1. GaRhNi in C2/m, #12: r²SCAN volume 13 Å³ per atom
2. Ca$_{12}$PbTi$_{11}$B$_{24}$O$_{72}$ in P$\bar{1}$, #2: r²SCAN volume 11 Å³ per atom
3. NbTiYO$_6$ in P2$_1$/c, #14: r²SCAN+U volume 12 Å³ per atom
4. V$_3$K$_2$O$_8$ fresnoite: r²SCAN+U volume 16 Å³ per atom
5. C14 Ni$_3$Ta$_2$Si: r²SCAN volume 13 Å³ per atom
6. rhombohedral SrHfB2O6 in R-3: r²SCAN+rVV10 volume 12 Å³ per atom
7. AlGaAg$_2$S$_4$ in I$\bar{4}$, #82: r²SCAN+rVV10 volume 21 Å³ per atom
8. 1T-moly disulfide: r²SCAN+rVV10 volume 18 Å³ per atom; vs experiment: MoS2 (R3m): volume 17.73 Å³/atom (diffraction)
9. YK$_3$Si$_2$O$_7$ in P6$_3$/mmc, #194: r²SCAN volume 16 Å³ per atom
10. orthorhombic zinc germanium dinitride: r²SCAN+rVV10 volume 11 Å³ per atom; vs experiment: volume 11.40 Å³/atom (diffraction)
11. Ga$_3$CuHf$_2$ in R$\bar{3}$m, #166: r²SCAN volume 16 Å³ per atom
12. Ti$_2$SiN in P6$_3$/mmc, #194: PBEsol volume 12 Å³ per atom
13. SnK$_4$Se$_4$ in Pnma, #62: r²SCAN+rVV10 volume 34 Å³ per atom
14. BiSn$_{16}$B$_7$F$_{56}$ in Cm, #8, without spin polarization: r²SCAN+rVV10 volume 15 Å³ per atom
15. Al$_3$GaP$_4$ in P$\bar{4}$3m, #215: HSE06 volume 20 Å³ per atom
16. InAg$_4$Mg$_3$ in R$\bar{3}$m, #166: r²SCAN volume 18 Å³ per atom
17. rhombohedral Sb2Se3 in R-3m: optB86b-vdW volume 27 Å³ per atom; vs experiment: Sb2Se3 (Pnma): volume 27.09 Å³/atom (diffraction)
18. Cu$_2$Gd in Imma, #74: r²SCAN volume 18 Å³ per atom
19. AlCdCuTe$_3$ in I$\bar{4}$2d, #122: r²SCAN volume 30 Å³ per atom
20. Pd$_3$CaO$_4$ in Pm$\bar{3}$n, #223: r²SCAN volume 12 Å³ per atom; vs experiment: volume 11.86 Å³/atom (diffraction)
21. LiMgF3 in R3c: r²SCAN volume 10 Å³ per atom
22. Y$_{16}$Si$_{31}$P in Fmm2, #42: PBEsol volume 19 Å³ per atom
23. Ba2MgO3 in Immm: r²SCAN volume 18 Å³ per atom
24. ThY$_4$N$_5$ in I4/m, #87: r²SCAN volume 15 Å³ per atom
25. hafnium(IV) selenide in P$\bar{3}$m1, #164: HSE06+D3 volume 24 Å³ per atom
26. calcium metaphosphate in P2$_1$/c, #14: r²SCAN volume 13 Å³ per atom; vs experiment: volume 12.71 Å³/atom (diffraction)
27. Ho$_2$CaO$_4$ in Fd$\bar{3}$m, #227: HSE06 volume 16 Å³ per atom
28. YAl3N4 in Cm: r²SCAN+rVV10 volume 12 Å³ per atom
29. MoAs in P-6m2: r²SCAN volume 16 Å³ per atom
30. Bi2HgSe4 in C2/m: r²SCAN+rVV10 volume 28 Å³ per atom
31. In$_2$Rh$_2$La in P4/nmm, #129: r²SCAN volume 22 Å³ per atom
32. Ni$_3$Sr$_3$Si$_7$ in Amm2, #38: r²SCAN volume 18 Å³ per atom